tetragonal Tl2SeCl4Br2 (I4/mmm) / HSE06 / calculated min. direct gap 3.213 eV
Sn6SSeTe4 (Cm) / r²SCAN / calculated min. direct gap 0.218 eV
tetragonal LaSrF5 (P4/mmm) / evGW0@r2SCAN / calculated min. direct gap 9.229 eV
tetragonal HgCdTl4Si2Te8 (P-42m) / evGW0@r2SCAN / calculated min. direct gap 1.453 eV / median energy of optical excitations 4.181 eV
tetragonal Cu2BaS2, -1.5% uniaxial strain along [110] / PBE0 / calculated min. direct gap 1.583 eV [lab value: unstrained Cu2BaS2 (α, Pnma): band gap 2.3 eV]
tetragonal Hf2La2O5Se2 (I4/mmm), -1.5% biaxial strain in the (001) plane / HSE03 / calculated min. direct gap 2.439 eV
monoclinic Hf3Si3N8 (C2), +1% biaxial strain in the (001) plane, other dimensions held / r²SCAN / calculated min. direct gap 2.308 eV
cubic ordered Sn0.5Si0.5O2 (F-43m) / GW (G0W0 from HSE06) / calculated min. direct gap 7.073 eV
orthorhombic Cd5Zn3Rb2P2As4 (Fmm2), on the lattice of Cs2Zn3Cd5P2As4 / PBEsol / calculated min. direct gap 0.199 eV
triclinic SrNS4 (P-1) / PBEsol / calculated min. direct gap 0.482 eV
triclinic C14H12O8S4 (P-1) / TPSSh / calculated min. direct gap 1.616 eV
Pb2SnSiP4 (I-4) / r2SCAN+rVV10 / calculated min. direct gap 0.562 eV
trigonal AlOsKH6 (P312) / PBEsol / calculated min. direct gap 2.571 eV
tetragonal ScInB2N4 (I-42m), on the lattice of InGaB2N4 / HSE06 / calculated min. direct gap 3.514 eV / C11 360.5 GPa / C12 206.2 GPa / C13 244.0 GPa / C33 515.0 GPa / C44 -14.19 GPa
monoclinic C2H8N2 (P21/c) / DD-RSH-CAM / calculated min. direct gap 8.241 eV
Sn5CdO6, free-standing 2D crystal, -0.8% biaxial strain in its plane / WC / calculated min. direct gap 1.465 eV
orthorhombic C4H6N2S2Sn (Pmmn), at 1 GPa / HSE06+D3 / calculated min. direct gap 4.974 eV
LaYAl2O6 (Imm2), -1.6% uniaxial strain along [100] / HSE06@PBE / calculated min. direct gap 6.026 eV
rhombohedral Ni2Ca5Sr3S12 (R32), -2.4% biaxial strain in the (11-20) plane, other dimensions held / WC / calculated min. direct gap 0.266 eV
monoclinic GaCsSe3 (Cc) / r²SCAN / calculated min. direct gap 2.172 eV [lab value: GaCsSe3 (monoclinic, one-dimensional chains with diselenide units, P21/c): band gap 2.17 eV (powder, UV/vis diffuse reflectance)]
triclinic C14H16Cl2N2O6 (P-1), at 1.5 GPa / GW (G0W0 from r2SCAN) / calculated min. direct gap 3.962 eV
monoclinic Te (C2/c) / HSE06+D3(BJ) / calculated min. direct gap 0.650 eV [lab value: Te (P3121): band gap 0.34 eV (300 K)]
InGa5P3As3 (Pmm2) / LDA / calculated min. direct gap 0.803 eV
tetragonal AuCs5O2Se (P4/mmm) / HSE06 / calculated min. direct gap 2.322 eV / median energy of optical excitations 7.505 eV
paraelectric TaLiO3, +6.75% shear strain between [0001] and [1-100] / HSE06 / calculated min. direct gap 4.754 eV / strain energy 18.85 meV per atom / shear stress 8.401 GPa [lab value: unstrained TaLiO3 (R3c): smallest direct gap 4.9 eV (298 K)]
trigonal Al5GaP6 (P31m), +1% uniaxial strain along [11-20] / LDA / calculated min. direct gap 1.960 eV
orthorhombic HfY2O5 (Cmcm) / r²SCAN / calculated min. direct gap 4.895 eV
triclinic C12H12N2Te2 (P-1) / r2SCANh (remark: doubtful: the cell may not be fully relaxed) / calculated min. direct gap 2.117 eV
wurtzite CdTe, +1.6% biaxial strain in the (10-10) plane, other dimensions held / GLLB-SC / calculated min. direct gap 1.192 eV [lab value: CdTe (P63mc): band gap 1.47 eV (film, UV-Vis absorption)]
monoclinic Zn4BeMgS6 (Cm), +2% uniaxial strain along [100] / r2SCAN0 / calculated min. direct gap 4.792 eV
tetragonal Ba2GeO4 (I4/mmm) / WC / calculated min. direct gap 2.894 eV
Cd2Pb3O8 (C2/m) / PBE0 / calculated min. direct gap 2.096 eV